* TaVS4 [P2/m]: r2SCAN+rVV10 ρλ along the worst axis 367 ×10⁻¹⁶ Ω m²
* molybdenum sulfide selenide [P-3m1]: GW (G₀W₀@r2SCAN) computed lowest direct bandgap 1.90 eV, quasiparticle weight at the valence band maximum 0.74, spectral weight of the quasiparticle peak at the CBM 0.75, computed band-gap energy (incl. SOC) 1.21 eV, computed minimum direct band gap with spin-orbit coupling 1.81 eV; vs experimental value: MoSeS (P3m1): optical gap 1.68 eV (film, 1 layer, photoluminescence)
* ZnIrMg4 [I4/mcm]: DFT (r2SCAN) reflectance at a wavelength of 450 nm 54 %, reflectance at a wavelength of 550 nm 63 %, reflectance at a wavelength of 633 nm 71 %, reflectance at a wavelength of 650 nm 71 %
* AlAu4Ag2Sr2 [I4/mmm]: DFT (r2SCAN) density of electronic states at εF 0.31 per eV per atom